Calculated properties

MACE-MPA-0 (machine-learned potential) run on PdNi2GeSi2 (P4mm), at a pressure of 4 GPa finished: volume = 12.7 Å³ per atom
GW (G0W0 from LDA) run on LiZnN (F-43m) finished: calculated smallest direct gap = 1.686 eV [measured: band gap 1.91 eV (at an unstated temperature)]